DFT results

With r2SCAN meta-GGA, we obtain for HgF (I4/mmm) a crystal cohesive energy of 2.01 eV atom⁻¹.

Measurements on CsI (Pm-3m) find a band gap of 6.2 eV. Calculations on B2 CsI with B3LYP yield a theoretical minimum direct band gap of 4.95 eV.